Compound	Space group	Case	experimental value	Method	Result
F5PbY	C2/c	-	-	HSE06	calculated direct band gap 6.78 eV
GeMg2Se4	I-4	-	-	r2SCAN+rVV10	formation energy per atom -0.92 eV per atom
FeTi	Pm-3m	Lu in dilute solid solution	-	r2SCAN	Ti-site substitutional solution enthalpy of Lu 1.37 eV; ΔH_sol(Lu on Ti site) at saturation 1.37 eV; misfit volume of substitutional lutetium on the titanium sublattice 7.5 Å^3; E_b(Lu_Ti–vacancy) 0.25 eV
VO2(B)	C2/m	-	band gap 0.6 eV (give or take 0.1, in a phase that strain holds, at an unstated temperature, by infrared spectroscopy and ellipsometry, on a twinned crystal)	HSE06	calculated E_g 1.22 eV